Crystal & Space group & experiment & Method & Volume [A^3/atom] \\
\hline
CdHgS$_{2}$ & P$\bar{4}$m2 & - & PBE+D3 & 25 \\
MnFe$_{2}$Ta$_{2}$O$_{8}$ & C2/c & - & PBE+U & 12 \\
ScSn$_{2}$BiO$_{6}$ & Amm2 & - & PBEsol & 15 \\
rocksalt mercury(II) oxide & Fm$\bar{3}$m & HgO (Imm2): volume 16.13 Å³/atom (diffraction) & LDA & 14 \\